When LiCl (lithium chloride) (space group R3̄m) (under +1% of biaxial strain in the (111) plane) is calculated with PBEsol, the unit-cell edge length a is 3.614 Å and the c-axis lattice parameter is 8.763 Å.
We ran PBE on Rb₄SeS₄ (space group P4̄3m) and found that its unit-cell edge length a is 6.824 Å, its mass per unit volume is 2.869 g/cc, its mean distance to the closest neighbouring atom is 2.835 Å and its mean bond length at the Rb site for 7-fold coordination is 3.469 Å.
We ran PBEsol on indium incorporated on the germanium sublattice (In_Ge) in YCo₂Ge₂ (space group I4/mmm) (1 in 10) and found that its unit-cell edge length a is 3.931 Å, its c-axis lattice parameter is 10.10 Å, its average bond length at the dopant site (5 nearest neighbors) is 2.503 Å and its relative change in volume per atom is 2.308 %.
We ran PBE+D3(BJ) on NiPS₃ (nickel phosphorus trisulfide) (space group C2/m) (remark: not the ground state) and found that its unit-cell edge length a is 5.763 Å, its unit-cell parameter b is 9.972 Å, its c-axis lattice parameter is 6.454 Å, its mass per unit volume is 3.489 g/cc, its mean distance to the closest neighbouring atom is 2.120 Å and its β (conventional cell) is 107.4 deg. Experiment gives NiPS3 (C2/m) a = 5.808, b = 10.095, c = 6.63 Å (powder X-ray diffraction, on the paper's own axes).
We ran r2SCAN on aluminum incorporated on the lithium sublattice (Al_Li) in hexagonal antiperovskite LiBa₃N (1 in 6) and found that its unit-cell edge length a is 8.150 Å, its c-axis lattice parameter is 6.846 Å, its average bond length at the dopant site (12 nearest neighbors) is 4.084 Å and its relative change in volume per atom is -3.179 %.
We ran PBEsol on NaBiSe₂ (space group R3m) and found that its unit-cell edge length a is 4.912 Å, its c-axis lattice parameter is 19.18 Å, its mass per unit volume is 4.847 g/cc, its mean distance to the closest neighbouring atom is 2.730 Å and its minimum atomic pair distance r_min is 2.592 Å. As measured, NaBiSe2 (NaCl type, disordered cations, Fm-3m) has a density of 6.4 g/cm³ (powder, pycnometer).
We ran r2SCAN on Cl substituting for Te in PbCdSeTe (space group R3m) (25% Cl) and found that its unit-cell edge length a is 4.288 Å, its c-axis lattice parameter is 21.34 Å, its average bond length at the dopant site (6 nearest neighbors) is 3.107 Å and its relative change in volume per atom is -1.261 %.
When W5Ge4Si6 (space group P1) is calculated with PBEsol, the unit-cell edge length a is 3.245 Å, the unit-cell parameter b is 6.494 Å and the c-axis lattice parameter is 10.27 Å.